DFT results

With MACE-MPA-0 (machine-learned potential), we obtain for SrLaIr (space group Cmcm) (on the lattice of SrLaCo) a frequency of the lowest Γ-point optical mode (negative values denote imaginary frequencies) of 25.77 cm-1. With r²SCAN, we obtain for Mg4ZnS3Se2 (space group R3m) (+1% biaxial strain in the (0001) plane, other dimensions held) a frequency of the lowest Γ-point optical mode (negative values denote imaginary frequencies) of 38.67 cm-1, an average high-frequency dielectric constant of 4.318, a n_avg (long-wavelength limit, mean over directions) of 2.078 and a signed birefringence (n_ε − n_ω) of -0.047. As measured, LuTaO4 (M'-type fergusonite, P2/a, P2/c) has an electronic permittivity of 4.18 (ceramic, 300 K, infrared reflectivity fit). With GGA-PBEsol, we obtain for LuTaO4 (space group I41/a) a frequency of the lowest Γ-point optical mode (negative values denote imaginary frequencies) of 72.90 cm-1, an average high-frequency dielectric constant of 4.834, a n_avg (long-wavelength limit, mean over directions) of 2.199 and a signed birefringence (n_ε − n_ω) of -0.059. Calculations on In3Al4Sb7 (space group R3m) with PET-OMat-S (machine-learned potential) yield a frequency of the lowest Γ-point optical mode (negative values denote imaginary frequencies) of 22.64 cm-1. With GGA-PBEsol, we obtain for SrMg2TeO6 (space group R-3, #148) (at 7.5 GPa) a frequency of the lowest Γ-point optical mode (negative values denote imaginary frequencies) of 103.9 cm-1, an average high-frequency dielectric constant of 3.446, a n_avg (long-wavelength limit, mean over directions) of 1.857 and a signed birefringence (n_ε − n_ω) of 0.050. Calculations on CsLiZnF6 (space group P312) with HSE yield a frequency of the lowest Γ-point optical mode (negative values denote imaginary frequencies) of -459.1 cm-1. Calculations on WOCl4 (space group I4) (+1% biaxial strain in the (001) plane, other dimensions held) with r2SCAN+rVV10 yield a frequency of the lowest Γ-point optical mode (negative values denote imaginary frequencies) of 79.51 cm-1. Calculations on MgSnBr6 (space group R-3, #148) with r2SCAN+D3(BJ) yield a frequency of the lowest Γ-point optical mode (negative values denote imaginary frequencies) of 56.37 cm-1, an average high-frequency dielectric constant of 4.518 and a n_avg (long-wavelength limit, mean over directions) of 2.126. Calculations on SbS (space group P-3m1, #164) (+1.5% shear strain between [11-20] and [0001]) with r2SCAN+D3(BJ) yield a frequency of the lowest Γ-point optical mode (negative values denote imaginary frequencies) of 13.82 cm-1. Calculations on Ga3Al5 (space group Cmmm, #65) with HSE (remark: doubtful: it relaxed to a cell whose proportions differ from the given one's by over 8%) yield a frequency of the lowest Γ-point optical mode (negative values denote imaginary frequencies) of 84.75 cm-1. Calculations on SrLa2Se2F4 (space group I4/mmm) with r²SCAN yield a frequency of the lowest Γ-point optical mode (negative values denote imaginary frequencies) of 67.29 cm-1. With PET-MAD-S 1.6 (machine-learned potential), we obtain for In4HgSeTe2 (space group P2/m) (at 2 GPa) a frequency of the lowest Γ-point optical mode (negative values denote imaginary frequencies) of 36.50 cm-1.